GeSi7 [Pmma]
functional: PBEsol
calculated largest E_g near the Fermi energy: 0.386 eV
calculated HOMO-LUMO gap: 0.386 eV

Ga2AlP2As [P3m1], S substituting for P (site 3 of 4), 1 in every 12 substituted
functional: HSE06
remark: doubtful
calculated largest E_g near the Fermi energy: 1.525 eV

BaCaMgTe3 [Cmcm]
functional: HSE06
calculated largest E_g near the Fermi energy: 2.230 eV
calculated HOMO-LUMO gap: 2.230 eV

K3NiO2 [P41212]
functional: r²SCAN
calculated largest E_g near the Fermi energy: 0.838 eV
calculated HOMO-LUMO gap: 0.838 eV

Cr3GaHfSe8 [R3m]
functional: HSE06
calculated largest E_g near the Fermi energy: 0.604 eV
calculated HOMO-LUMO gap: 0.604 eV
largest on-site spin moment: 3.118 μB

Sc2InAl3N6 [P-3m1], Si substituting for Al (site 2 of 2), 1 in 12
functional: PBEsol
calculated largest E_g near the Fermi energy: 1.110 eV
calculated HOMO-LUMO gap: 0.000 eV

Ag9BS6 [P1]
functional: HSE06
calculated largest E_g near the Fermi energy: 1.201 eV
calculated HOMO-LUMO gap: 1.201 eV

Ba2TlNbO6 [R-3], neutral O monovacancy, supercell of 30 atoms
functional: DD-r2SCANH
calculated largest E_g near the Fermi energy: 3.532 eV
calculated HOMO-LUMO gap: 3.532 eV

SrPb2F6 [Immm], neutral F monovacancy (10-fold site), supercell of 36 atoms
functional: DD-RSH-CAM
calculated largest E_g near the Fermi energy: 4.362 eV
calculated HOMO-LUMO gap: 2.638 eV
net spin magnetisation per cell: 1 μB
largest on-site spin moment: 0.096 μB

Zn3Ta2O8 [C2/c], Br substituting for O (site 3 of 4), 1 in every 16 substituted
functional: HSE06
remark: doubtful: a missing or small moment may come from starting with too little spin, or none
calculated largest E_g near the Fermi energy: 4.750 eV
calculated HOMO-LUMO gap: 0.000 eV
experiment: undoped Zn3Ta2O8 (C2/c): band gap = 4.5 eV (powder, UV-Vis diffuse reflectance)

Co4B6O13 [I-43m]
functional: HSE12
remark: not the ground state
calculated largest E_g near the Fermi energy: 5.487 eV
calculated HOMO-LUMO gap: 5.487 eV
largest on-site spin moment: 2.650 μB

Mg2GeO4 [I41/amd], Mo substituting for Ge, 1 in 4
functional: TASK
calculated largest E_g near the Fermi energy: 3.395 eV
calculated HOMO-LUMO gap: 1.649 eV
experiment: Mg2GeO4 (spinel, Fd-3m): optical gap = 5.1 eV (film, spectroscopic ellipsometry)

Cs3CoCl5 [I4/mcm], Br substituting for Cl (next to 1 Co), 1 in every 20 substituted
functional: HSE06
calculated largest E_g near the Fermi energy: 4.649 eV
calculated HOMO-LUMO gap: 4.649 eV
net spin magnetisation per cell: 12 μB
largest on-site spin moment: 2.648 μB

In8TeS2Se5 [P3m1], P substituting for S (site 1 of 2), 1 in every 6 substituted
functional: r2SCAN+D3(BJ)
calculated largest E_g near the Fermi energy: 0.498 eV
calculated HOMO-LUMO gap: 0.000 eV

MgMo3S4 [P-1], Se substituting for S (site 3 of 4), 1 in every 16 substituted
functional: r2SCAN0+SOC
calculated largest E_g near the Fermi energy: 2.840 eV
calculated HOMO-LUMO gap: 2.840 eV

ZrMoO4 [I41/amd], Ti substituting for Zr, 1 in every 4 substituted
functional: HSE06
calculated largest E_g near the Fermi energy: 2.099 eV
calculated HOMO-LUMO gap: 2.099 eV
net spin magnetisation per cell: 8 μB
largest on-site spin moment: 1.434 μB

calcium tellurate [P2/c], Mg substituting for Ca, 1 in every 8 substituted
functional: r2SCAN+D3(BJ)-ATM
calculated largest E_g near the Fermi energy: 2.662 eV
calculated HOMO-LUMO gap: 2.662 eV

SrCaPb2Te4 [P2/m]
functional: HISS+SOC
calculated largest E_g near the Fermi energy: 1.358 eV
calculated HOMO-LUMO gap: 1.358 eV

SnZnSe2 [Pmmn], neutral Zn vacancy, 32-atom cell
functional: vdW-DF-cx
calculated largest E_g near the Fermi energy: 1.086 eV
calculated HOMO-LUMO gap: 0.000 eV

MgSeO4 [Pnma], H substituting for O (site 3 of 3), 1 in 32
functional: r²SCAN
remark: doubtful
calculated largest E_g near the Fermi energy: 1.605 eV

InGa7P8 [Amm2], Se substituting for P (site 3 of 4), 1 in 16
functional: HSE06
calculated largest E_g near the Fermi energy: 1.781 eV
calculated HOMO-LUMO gap: 0.000 eV

YZnGeN3 [Cc], neutral Zn monovacancy, supercell of 36 atoms
functional: DD-r2SCANH
remark: doubtful
calculated largest E_g near the Fermi energy: 2.017 eV

SrH2S2 [P-3m1], neutral Sr monovacancy, supercell of 45 atoms
functional: HSE06+D3(BJ)
calculated largest E_g near the Fermi energy: 4.256 eV
calculated HOMO-LUMO gap: 0.145 eV
net spin magnetisation per cell: 2 μB

Rb2CoNi2S4 [Fmmm], neutral Co-on-Ni antisite, 36-atom cell
functional: HISS
calculated largest E_g near the Fermi energy: 2.855 eV
calculated HOMO-LUMO gap: 2.855 eV
net spin magnetisation per cell: 5 μB
largest on-site spin moment: 1.061 μB

silver vanadium trioxide [P1]
functional: HSE06
remark: doubtful: it relaxed to a cell whose proportions differ from the given one's by over 8%
calculated largest E_g near the Fermi energy: 3.379 eV
calculated HOMO-LUMO gap: 3.379 eV

Mg3Cd5Te8 [Pm], neutral Mg monovacancy (site 1 of 3), supercell of 32 atoms
functional: HSE06
calculated largest E_g near the Fermi energy: 1.331 eV
net spin magnetisation per cell: 2 μB
largest on-site spin moment: 0.376 μB

Cd3Zn4S3Te4 [R3m], Bi substituting for S (site 2 of 3), 1 in 9
functional: CAM-B3LYP
remark: doubtful: the run may have ended in a false, metastable or unconverged electronic or spin state
calculated largest E_g near the Fermi energy: 1.462 eV
net spin magnetisation per cell: 0.000 μB
largest on-site spin moment: 0.044 μB

AgIn5Te8 [P-42m], Cl substituting for Te (next to 3 In), 1 in every 16 substituted
functional: HSE06
calculated largest E_g near the Fermi energy: 0.307 eV
calculated HOMO-LUMO gap: 0.000 eV
experiment: undoped AgIn5Te8 (P-42m): band gap = 1.11 eV (optical)

InGaAl2P4 [Amm2]
functional: r²SCAN
calculated largest E_g near the Fermi energy: 1.721 eV
calculated HOMO-LUMO gap: 1.721 eV

BaBi2Al2O7 [R32], Ge substituting for Bi, 1 in every 8 substituted
functional: HISS
calculated largest E_g near the Fermi energy: 2.879 eV
calculated HOMO-LUMO gap: 2.879 eV
net spin magnetisation per cell: 1 μB
largest on-site spin moment: 0.130 μB

Mg2Cd3SSe4 [Imm2], As substituting for Se (next to 1 Cd and 3 Mg), 1 in every 12 substituted
functional: PBEsol+D3(BJ)
calculated largest E_g near the Fermi energy: 0.703 eV
calculated HOMO-LUMO gap: 0.054 eV

Rb2Cd5As4 [Cmcm]
functional: HSE06
calculated largest E_g near the Fermi energy: 0.308 eV
calculated HOMO-LUMO gap: 0.308 eV